Simulation summary

Formula & Symmetry & Case & experiment & Theory & Remark & Result \\
\hline
TaPtAl & Imma & - & - & PET-OMat-S (machine-learned potential) & - & G$_{VRH}$ 100.7 GPa; Young's modulus (Voigt–Reuss–Hill average) 258.6 GPa; Poisson's ratio (Voigt–Reuss–Hill average) 0.284; longitudinal wave velocity of the polycrystalline aggregate 4.862 km s⁻¹; v$_{t}$ (polycrystal) 2.670 km s⁻¹; Debye temperature from elastic constants 353.2 K \\
ordered Zr$_{0.25}$Ti$_{0.75}$Cu & P4mm & fixed ZrTi$_{3}$Au$_{4}$ cell & - & r2SCAN & - & e-ph resistivity at room temperature (I ∥ ab) 36.16 uOhm cm; phonon-limited resistivity along the c axis at room temperature 65.78 uOhm cm; electronic mean free path ℓ at room temperature 3.783 nm \\
tin(IV) sulfide & Pbcn & - & SnS2 (hexagonal, P-3m1): band gap = 2.22 eV (300 K) & vdW-DF3-opt2 & - & calculated band gap 0.0 eV \\
Mg$_{4}$O$_{8}$SiSn & F-43m & - & - & r2SCAN & - & m$_{e}$* 0.36 m0 \\
ordered Sc$_{0.625}$In$_{0.375}$N & Immm & - & - & PBEsol & without LO-TO splitting & highest Γ-point phonon frequency 598 cm⁻¹ \\
OsSSb & P2$_{1}$/c & - & - & LDA & - & mean atomic volume 18 A^3/atom \\
Al$_{5}$W & R32 & - & - & HISS & without LO-TO splitting & highest Γ-point phonon frequency 420 cm⁻¹ \\
CaMg$_{2}$Pt$_{2}$ & I4/mmm & - & - & HSE06 & - & compression modulus 77 GPa \\
AlAsIn$_{3}$P$_{2}$Sb & P1 & uniaxially strained by +2% along [010] & - & HSE06 & without LO-TO splitting & highest Γ-point phonon frequency 404 cm⁻¹ \\
YAg2In & Fm-3m & - & volume = 20.66 Å³/atom (diffraction) & AM05 & - & mean atomic volume 20 A^3/atom \\
MgZn5S6 & Pmm2 & - & - & r2SCAN & - & formation energy from the elements -1.1 eV/atom \\
Ag$_{2}$As$_{2}$BaCa & P-3m1 & - & - & LDA+SOC & - & mean atomic volume 23 A^3/atom \\
Cu$_{2}$I$_{4}$Zn & I-42m & uniaxial ε_[100] = +2%, ε$_{⊥}$ = 0 & Cu2I4Zn (I-42m): band gap = 3.1 eV (film, optical absorption) & GFN1-xTB (tight binding) & - & calculated band gap 2.9 eV \\
AlCuIr$_{2}$ & Fm-3m & - & - & PET-OMat-S (machine-learned potential) & - & single-crystal elastic constant C44 133.0 GPa; Poisson's ratio (Voigt–Reuss–Hill average) 0.321; longitudinal wave velocity of the polycrystalline aggregate 4.874 km s⁻¹; v$_{t}$ (polycrystal) 2.505 km s⁻¹; Debye temperature from elastic constants 350.8 K \\
CaI$_{6}$RhTl & P312 & - & - & revPBE0 & - & calculated band gap 2.9 eV \\
Mg$_{5}$O$_{6}$Zn & P-4m2 & P = 3 GPa & - & HSE06 & - & calculated band gap 4.0 eV \\
ordered Cd$_{0.25}$Zn$_{0.75}$S & Amm2 & biaxial ε$_{∥}$ = +0.8%, (001) plane & - & PBEsol & - & mean atomic volume 21 A^3/atom \\
ClSbSe & C2/m & biaxial ε$_{∥}$ = +3%, (100) plane & - & LDA & - & mean atomic volume 26 A^3/atom \\
delta′-NbN & P63/mmc & -0.75% uniaxial strain along [1-100] & - & r2SCAN & without LO-TO splitting & highest Γ-point phonon frequency 667 cm⁻¹ \\
Heusler InPd$_{2}$Ti & - & - & - & PBEsol & without LO-TO splitting & highest Γ-point phonon frequency 186 cm⁻¹ \\
Al$_{3}$CuNiRu & P4mm & - & - & HSEsol & - & mean density of states in a window of roughly ±0.2 eV centred on E$_{F}$ 0.268 states/eV per atom \\
Hf3NbNi2 & Fmm2 & - & - & r2SCAN+rVV10 & - & formation energy from the elements -0.3 eV/atom \\
As$_{3}$Nb$_{3}$PSb$_{2}$Ta$_{3}$ & C2 & - & - & r2SCAN & - & unit-cell parameter a 4.993 angstrom; lattice parameter b 11.88 angstrom; cell parameter along the c axis 7.855 angstrom; density ρ 9.905 g/cm3; average nearest-neighbor distance 2.612 angstrom; conventional unit cell angle β 108.2 ° \\
ZnTeO4 & P2/c & at 8 GPa & - & HSE06 & - & calculated direct gap E$_{g}$,dir 3.432 eV \\